DFT results

With BEEF-vdW, we obtain for delafossite InAgO2 (space group R-3m, no. 166) a ΔE_f of -1.1 eV atom⁻¹.
With rVV10, we obtain for orthorhombic MnTbO3 a ΔE_f of -2.9 eV atom⁻¹.
Calculations on NbAu2 (space group P6/mmm) with r2SCAN+rVV10, corrected for spin-orbit coupling yield a ΔE_f of -0.2 eV atom⁻¹.
In the lab, AgI (F-43m) shows a formation enthalpy of -14.91 kcal/mol (zinc blende (γ)). Calculations on zinc-blende AgI with r2SCANh yield a ΔE_f of -0.4 eV atom⁻¹.
With revPBE, we obtain for triclinic Ba6Al4B14O33 (space group P-1, no. 2) a ΔE_f of -2.6 eV atom⁻¹.
With PBEsol, we obtain for cubic Laves phase Fe2Lu a ΔE_f of -0.2 eV atom⁻¹.
In the lab, LiBH4 (Pnma) shows a formation enthalpy of -190.8 kJ/mol, or -0.3296 eV/atom (298 K). With r²SCAN, we obtain for orthorhombic LiBH4 (space group Pnma, no. 62) a ΔE_f of -0.4 eV atom⁻¹.
As measured, NdPt2 (Fd-3m) has a formation enthalpy of -293.8 kJ/mol, or -1.015 eV/atom (powder, direct synthesis calorimetry). With revTPSS, we obtain for cubic NdPt2 intermetallic (space group Fd-3m, no. 227) a ΔE_f of -1.0 eV atom⁻¹.
Calculations on defect chalcopyrite Ga2ZnS4 (space group I-4, no. 82) with LAK yield a ΔE_f of -1.0 eV atom⁻¹.
Calculations on orthorhombic potassium niobium oxide (K4Nb6O17) (space group Pna2_1, no. 33) with HSE06 yield a ΔE_f of -2.7 eV atom⁻¹.
Calculations on 1:2 ordered perovskite Ta2MgBa3O9 with vdW-DF3-opt2 yield a ΔE_f of -3.3 eV atom⁻¹.
In the lab, Ni3S2 (R32) shows a formation enthalpy of -48.5 kcal/mol (heazlewoodite). With RPA, we obtain for Ni3S2 (space group R32) (on the r2SCAN structure) a ΔE_f of -0.3 eV atom⁻¹.
In experiments on Cr3B4 (Immm), the formation enthalpy is -281.2 kJ/mol (orthorhombic, 298 K). With optB88-vdW, we obtain for Cr3B4 (space group Immm) a ΔE_f of -0.4 eV atom⁻¹.
Calculations on orthorhombic Ba4B11O20F (space group Cmc2_1, no. 36) with HSE06+D3 yield a ΔE_f of -2.9 eV atom⁻¹.
With optB86b-vdW, we obtain for 2MC-Sb5O7I a ΔE_f of -1.3 eV atom⁻¹.
Measurements on AgGaTe2 (I-42d) find a formation enthalpy of -140.2 kJ/mol. With revPBE, we obtain for AgGaTe2 (space group I-42d) a ΔE_f of -0.3 eV atom⁻¹.
With vdW-DF2, we obtain for zircon-type ScPO4 (space group I41/amd) a ΔE_f of -3.0 eV atom⁻¹.
In the lab, ZrN (Fm-3m) shows a formation enthalpy of -366 kJ/mol, or -1.9 eV/atom (cubic). Calculations on rock-salt ZrN with SCAN yield a ΔE_f of -2.0 eV atom⁻¹.
Experiment gives FeCl2 (R-3m) a formation enthalpy of -341.79 kJ/mol (298.15 K). With r2SCAN+D4, we obtain for CdCl2-type FeCl2 a ΔE_f of -1.2 eV atom⁻¹.
As measured, Sr3P2O8 (R-3m) has a formation enthalpy of -987.3 kcal/mol (298 K). Calculations on alpha-Sr3P2O8 (space group R-3m, no. 166) with PBE+D3 yield a ΔE_f of -3.0 eV atom⁻¹.
When SnSe (Pnma) is measured, the formation enthalpy is -89.96 kJ/mol. With vdW-DF3-opt2, we obtain for alpha-SnSe (space group Pnma, no. 62) a ΔE_f of -0.5 eV atom⁻¹.
Calculations on LaCuOS (space group P4/nmm) with MS2 yield a ΔE_f of -2.1 eV atom⁻¹.
With HSE06, corrected for spin-orbit coupling, we obtain for monoclinic cesium bismuth telluride (CsBi4Te6) (space group C2/m, no. 12) a ΔE_f of -0.3 eV atom⁻¹.
Experiment gives Ag2Te (P21/c) a formation enthalpy of -0.1286 eV/atom (tabulated standard enthalpy of formation). Calculations on beta-Ag2Te (space group P21/c) with r2SCAN, corrected for spin-orbit coupling yield a ΔE_f of -0.1 eV atom⁻¹.
Experimentally, Tl2S (R-3) has a formation enthalpy of -97.1 kJ/mol (298 K). Calculations on Tl2S (space group R3) with LDA yield a ΔE_f of -0.3 eV atom⁻¹.
In experiments on Pt2Al3 (P-3m1), the formation enthalpy is -475 kJ/mol (quoted from the de Boer and Pretorius compilations). With PBEsol, we obtain for trigonal Pt2Al3 intermetallic (space group P-3m1, no. 164) a ΔE_f of -1.0 eV atom⁻¹.
Measurements on Tl2Te (C2/c) find a formation enthalpy of -19.2 kcal/mol (298 K). With r2SCAN+D4, we obtain for monoclinic thallium telluride (Tl2Te) (space group C2/c, no. 15) a ΔE_f of -0.4 eV atom⁻¹.
Calculations on tetragonal TiAu2 intermetallic (space group I4/mmm, no. 139) with PBE yield a ΔE_f of -0.5 eV atom⁻¹.
In the lab, Co2TiGa (Fm-3m) shows a formation enthalpy of -216.8 kJ/mol (powder, 298 K, high-temperature direct synthesis calorimetry). Calculations on cubic Co2TiGa intermetallic (space group Fm-3m, no. 225) with PET-OMATPES (a learned potential that was trained on r2SCAN), at its own relaxed structure and not DFT's yield a ΔE_f of -0.5 eV atom⁻¹.
Calculations on monoclinic CdBiO2Cl (space group P2_1/m, no. 11) with r2SCANh yield a ΔE_f of -1.4 eV atom⁻¹.
With r²SCAN, we obtain for monoclinic V2Ba2Te2O11 (space group P2_1/m, no. 11) a ΔE_f of -2.3 eV atom⁻¹.
Calculations on tetragonal Cs5P5Se12 (space group P-4, no. 81) with PBEsol yield a ΔE_f of -0.6 eV atom⁻¹.